| Crystal | Symmetry | Case | Theory | Remark | Result | lab value |
|---|---|---|---|---|---|---|
| ordered Sn<sub>0.5</sub>Si<sub>2.5</sub>Ge<sub>2</sub>C | #8 | - | PET-OMat-S (machine-learned potential) | - | formation energy 0.23 eV/atom | - |
| TeI<sub>2</sub> (tellurium diiodide) | #136 | at 0.5 GPa | PBE+D3(BJ) | - | mean atomic volume 44.5 Å³ per atom | - |
| YScInN<sub>3</sub> | #156 | +4.5% shear strain between [11-20] and [1-100] | PET-OMat-S (machine-learned potential) | - | strain energy E<sub>s</sub> 8.983 meV atom⁻¹; tangential stress 4.876 GPa | - |
| YLuGa2O6 | I-42m | at 10 GPa | GGA-PBE | - | theoretical minimum direct band gap 3.647 eV | - |
| BaSi2 | R-3m | on the lattice of CaSi2 | r²SCAN | doubtful: the cells may differ in a second way, such as a distortion that only some of them made, so their differences needn't come from the stated change | DOS within ~0.2 eV of E<sub>F</sub> 0.227 states/eV per atom | - |
| WTeO<sub>6</sub> | #127 | - | HSE06@PBE | - | theoretical minimum direct band gap 1.996 eV | - |
| Ti<sub>3</sub>MoSi<sub>3</sub>Ge | #6 | -2% biaxial strain in the (001) plane | GGA-PBEsol | - | mean atomic volume 14.3 Å³ per atom | - |
| TmTiFe<sub>10</sub>Ni | #44 | - | GGA-PBE | 4f levels left out | theoretical k-mesh bandgap (can be wider than the actual bandgap, values under 0.1 eV given as 0) 0.00 eV | - |
| MgPb<sub>2</sub>S<sub>2</sub>Se | #44 | +1.5% biaxial strain in the (100) plane | GGA-PBE | - | mean atomic volume 25.7 Å³ per atom | - |
| B1 zirconium nitride | - | +3% biaxial strain in the (001) plane | GGA-PBEsol | - | wavenumber of the lowest-lying optical phonon at the Brillouin zone centre (negative if imaginary) 419.9 cm⁻¹ | - |
| AlB<sub>4</sub>N<sub>5</sub> | #160 | - | PET-MAD-S 1.6 (machine-learned potential) | - | formation energy -1.17 eV/atom | - |
| ordered Sn<sub>0.375</sub>Si<sub>0.125</sub>Ge<sub>0.5</sub> | #156 | - | GGA-PBEsol | doubtful: it includes the strain energy of another functional's geometry | formation energy 0.12 eV/atom | - |
| AuScO<sub>2</sub> | #166 | - | PET-OMAD-S (machine-learned potential) | without LO-TO splitting | maximum zone-center phonon frequency (no LO-TO splitting) 652 cm⁻¹ | - |
| ScBN<sub>2</sub> | #156 | - | GGA-PBEsol | - | total (electronic + ionic) dielectric constant 35.9 | - |
| HfSiO<sub>4</sub> (hafnium silicate) | #109 | - | MACE-MPA-0 (machine-learned potential) | - | formation energy -3.09 eV/atom | HfSiO4 (I41/amd): formation enthalpy = -2050 kJ/mol (powder, 298 K, drop solution calorimetry) |
| PbSrRu<sub>2</sub>O<sub>6</sub> | #225 | at 3 GPa | GGA-PBEsol | - | cell length a 7.809 Å; ρ 8.270 g/cm^3; mean NN distance 2.114 Å; shortest center-to-vertex distance in the Pb coordination polyhedron 2.761 Å; longest Pb–X distance (X = first-shell neighbor) 2.761 Å; relative volume variation -1.482 % | - |
| WS<sub>2</sub> (tungsten disulfide) | #194 | -1% biaxial strain in the (0001) plane | GGA-PBEsol | - | theoretical band gap 0.84 eV | unstrained WS2 (2H, P63/mmc): band gap = 1.35 eV (single crystal, 300 K, indirect, optical absorption) |
| Ag<sub>5</sub>NiSn<sub>2</sub> | #25 | +2% uniaxial strain along [100], other dimensions held | DFT-LDA | doubtful | strain energy E<sub>s</sub> 3.938 meV atom⁻¹ | - |
| PbBi | #123 | - | GGA-PBE | - | DOS within ~0.2 eV of E<sub>F</sub> 0.530 states/eV per atom; average Fermi velocity 11.03 10⁵ m/s | - |
| Rb<sub>2</sub>MnGe<sub>2</sub>O<sub>6</sub> | #20 | - | r²SCAN | - | magnetization M 0.45 μB per atom | - |
| ordered GaP<sub>0.5</sub>As<sub>0.5</sub> | #31 | +0.8% uniaxial strain along [010] | GFN1-xTB (tight binding) | - | mean atomic volume 23.3 Å³ per atom | - |
| CoPdAgIn | #216 | at 4 GPa | SCAN | - | DOS at the Fermi level 1.977 states/eV per atom; average Fermi velocity 1.519 10⁵ m/s; near-E<sub>F</sub> spin polarization -85.38 %; max. atomic spin moment m<sub>s</sub> 1.935 Bohr magnetons | - |
| Mo2Ni6P3 | Pmmn | - | GGA-PBE | - | mean atomic volume 11.7 Å³ per atom | - |
| TiSeTe | - | two-dimensional (2D) nanosheet, on the lattice of HfSeTe | revPBE | doubtful | electron affinity (EA) 4.67 eV | - |